- Cs2SnCl6 (Fm-3m, cubic), at 1 GPa: HSE calculated smallest direct gap 3.868 eV; vs experiment: Cs2SnCl6 (Fm-3m) at ambient pressure: optical gap 4.66 eV (diffuse reflectance)
- perovskite KZnF3 (Pm-3m, cubic): GW (G₀W₀@PBE) calculated smallest direct gap 8.932 eV